Computed values

## In2SeS (P2_1/m)
MACE-MPA-0+D3(BJ) (machine-learned potential) results
volume per atom: 25 Å^3/atom

## Ir2CoNi5Si8 (iridium cobalt nickel silicide) (Pm), at a pressure of 1.5 GPa
PBE results
volume per atom: 13 Å^3/atom

## In2B2P3Sb (Cmm2)
PBEsol results
volume per atom: 19 Å^3/atom

## Be3CoO4 (beryllium cobalt oxide) (Amm2)
PBE results
remark: not the ground state
volume per atom: 9 Å^3/atom

## MnAgAsS3 (Cc)
PBE results
remark: not the ground state
volume per atom: 22 Å^3/atom

## SnGe3 (tin germanide) (P-4m2), uniaxially strained by -1% along [110]
PET-OMat-S (machine-learned potential) results
volume per atom: 27 Å^3/atom

## Al2AsSb (R3m), -1% (11-20) biaxial strain
r²SCAN+rVV10 results
volume per atom: 26 Å^3/atom

## InCuGa2O4 (P-6m2)
PET-OMAD-S (machine-learned potential) results
volume per atom: 12 Å^3/atom

## CdHgSe2 (cadmium mercury selenide) (R3m), -3% (0001) biaxial strain
r2SCAN results
volume per atom: 28 Å^3/atom

## Sr2HfTiO6 (strontium hafnium titanium oxide) (P4/mmm), uniaxially strained by +0.5% along [110]
PET-MAD-S 1.6 (machine-learned potential) results
volume per atom: 13 Å^3/atom

## ScBiO3 (scandium bismuth oxide) (P6_3/mmc)
PBEsol results
volume per atom: 15 Å^3/atom
expt.: ScBiO3 (C2): volume 13.73 Å³/atom (diffraction)

## W3MoS8 (tungsten molybdenum sulfide) (Imm2), uniaxially strained by -1% along [100]
MACE-MPA-0+D3(BJ) (machine-learned potential) results
volume per atom: 18 Å^3/atom

## Sb7Br3 (C2/m)
PBE+D3(BJ) results
volume per atom: 30 Å^3/atom

## Sc2GeHfO6 (R-3), at 3 GPa
r2SCAN results
volume per atom: 13 Å^3/atom

## Mo2Co (Fm-3m), at 5 GPa
MACE-MPA-0 (machine-learned potential) results
volume per atom: 15 Å^3/atom

## Cs2PbSnBr6 (cesium lead tin bromide) (P4/mmm), uniaxially strained by +1.2% along [100]
CHGNet 0.3.0 (machine-learned potential) results
volume per atom: 43 Å^3/atom

## SiGe5N8 (Pm)
PET-OMAD-S (machine-learned potential) results
volume per atom: 12 Å^3/atom

## TiWAs2 (titanium tungsten arsenide) (Imm2), +1% (010) biaxial strain
optB88-vdW results
volume per atom: 17 Å^3/atom

## HfZrO4 (C2/m)
MACE-MPA-0+D3(BJ) (machine-learned potential) results
volume per atom: 11 Å^3/atom

## GeBi2S2Te2 (R3m)
LDA results
volume per atom: 26 Å^3/atom

## KBeMnF6 (potassium beryllium manganese fluoride) (P2_1/m)
PBE+U results
volume per atom: 13 Å^3/atom

## CoCuSn2 (P-3m1), -0.8% biaxial strain in the (11-20) plane
PBE results
volume per atom: 18 Å^3/atom

## Pd2GeSi (Pmn2_1), +2% (100) biaxial strain
PBEsol results
volume per atom: 15 Å^3/atom

## Li4CuF5 (lithium copper fluoride) (I4/mmm)
SevenNet-l3i5 (machine-learned potential) results
volume per atom: 10 Å^3/atom

## GeSc2Se2Te2 (I-4m2)
PBEsol results
volume per atom: 25 Å^3/atom

## C54 titanium disilicide (Fddd), at a pressure of 1.5 GPa
r2SCAN results
volume per atom: 14 Å^3/atom
expt.: TiSi2 (Fddd) at ambient pressure: volume 14.14 Å³/atom (diffraction)

## Ga2InAs2Sb (P3m1)
PET-OMat-S (machine-learned potential) results
volume per atom: 28 Å^3/atom

## Sr2CrPbO6 (strontium chromium lead oxide) (Fm-3m)
SevenNet-0 (machine-learned potential) results
volume per atom: 14 Å^3/atom

## Os2Fe3C (osmium iron carbide) (P4_12_12)
PBE results
volume per atom: 11 Å^3/atom

## zinc-blende GaAs (F-43m), +0.8% uniaxial strain along [110]
PBE+D3(BJ) results
volume per atom: 23 Å^3/atom
expt.: unstrained GaAs (F-43m): volume 22.59 Å³/atom (diffraction)

## intermetallic MnCo3 (Pm-3m)
PBEsol results
volume per atom: 10 Å^3/atom

## spinel Rh2CuSe4, -1.6% (001) biaxial strain
MACE-MPA-0 (machine-learned potential) results
volume per atom: 20 Å^3/atom